Compound; Symmetry; System; Theory; Remark; Result; expt.
KLaZr2O6; I-42m; +2.4% biaxial strain in the (001) plane, other dimensions held; SevenNet-l3i5 (machine-learned potential); -; "strain energy 15.85 meV atom⁻¹; half-trace of the in-plane stress tensor (compression negative) 7.018 GPa"; -
Mg4GeSiO8; P3m1; -; MACE-MPA-0 (machine-learned potential); -; "GH 57.22 GPa; Young's modulus (Voigt–Reuss–Hill average) 145.7 GPa; second-order elastic constant C11 153.3 GPa; second-order elastic constant C12 73.49 GPa; second-order elastic constant C13 58.09 GPa; second-order elastic constant C33 311.9 GPa"; -
fluorite-type LaH2; Fm-3m; +0.75% uniaxial strain along [001]; PBE; without LO-TO splitting; highest optical phonon frequency at Γ 936 cm⁻¹; -
Sr2CuS3; P-6; -; PET-OMat-S (machine-learned potential); -; lowest Γ-point phonon frequency excluding acoustic modes (imaginary reported as negative) -38.84 cm⁻¹; -
BaNbAsO6; P312; -; PBE; -; "hole effective mass mh* harmonically averaged over directions 1.589 mₑ; GH 37.91 GPa; Young's modulus (Voigt–Reuss–Hill average) 100.2 GPa; second-order elastic constant C11 200.4 GPa; second-order elastic constant C12 105.0 GPa"; -
Sc2InGaO6; Cm; -0.75% uniaxial deformation along [010]; PBE; -; "unit cell dimension a 11.47 Å; b-axis lattice constant 3.193 Å; c-axis length 6.974 Å; mass density 5.003 g/cm³; mean NN distance 2.005 Å; shortest In–neighbor distance in the first coordination shell 2.047 Å"; -
hcp Pd; P63/mmc; -; r2SCAN; doubtful; DOS within ~0.2 eV of EF 2.226 states/eV per atom; -
AgAu3O2; R-3m; -; PBE+U+D3(BJ); without LO-TO splitting; highest optical phonon frequency at Γ 550 cm⁻¹; -
InBN2; P3m1; -; LDA; -; hole effective mass mh* harmonically averaged over directions 0.434 mₑ; -
LaAgTa2O7; I-4m2; -; r2SCAN+D3(BJ); -; effective mass of electrons 0.54 mₑ; -
CoCu3; P-6m2; -; PBE; -; theoretical bandgap energy 0.00 eV; -
PdCuCoSn; Pmm2; -; PBEsol; -; "mass density 10.30 g/cm³; mean NN distance 2.655 Å; unit cell dimension a 4.357 Å; b-axis lattice constant 5.417 Å; c-axis length 4.748 Å; ⟨d⟩ from the Co site to its 12 NNs 2.704 Å"; -
Li2NiIn; F-43m; -; PBE; -; "DOS within ~0.2 eV of EF 0.478 states/eV per atom; mean Fermi velocity ⟨vF⟩ 6.661 10⁵ m/s"; -
CrGa4; C2/m; (001) in-plane biaxial strain of +2%; r2SCAN; -; magnetic moment 0.00 μB/atom; -
Cr2SeTe; P-3m1; -; SCAN; -; theoretical bandgap energy 0.00 eV; -
Sn3Ge7; R3m; -; PBEsol; -; formation energy 0.05 eV/atom; -
vanadium(IV) telluride; -; sheet; PW91; doubtful; "DOS within ~0.2 eV of EF 0.662 states/eV per atom; spin polarization near the Fermi level -17.07 %"; -
Lu3AsSe3; R3m; -; PBEsol; -; volume 22.8 Å^3/atom; -
Ti2NbCN2; P-3m1; (0001) in-plane biaxial strain of -4.5%; PBE; doubtful: the k-mesh, or the interpolation on it, may be too coarse; DOS within ~0.2 eV of EF 0.370 states/eV per atom; -
4H-carborundum; -; 5 GPa; Tersoff (force field); without LO-TO splitting; highest optical phonon frequency at Γ 1000 cm⁻¹; SiC (3C (zinc blende), F-43m) at ambient pressure: highest zone-centre phonon = 797.5 cm⁻¹ (292 K, FTIR reflectance)
Pb2BiTaO6; R-3; +1% uniaxial deformation along [11-20]; HSE06@PBE; -; theoretical direct band gap 2.987 eV; -
Hg2SeTe; R3m; -1% uniaxial deformation along [0001]; PBE+D3; -; "strain energy 0.474 meV atom⁻¹; uniaxial stress (tension positive) -0.424 GPa"; -
hafnium(IV) telluride; P63/mmc; -; r2SCAN+rVV10; -; volume 31.0 Å^3/atom; -
Cu2GaAlO4; P-3m1; (10-10) in-plane biaxial strain of +2.4%; PBEsol; -; "strain energy 15.49 meV atom⁻¹; half-trace of the in-plane stress tensor (compression negative) 9.532 GPa"; -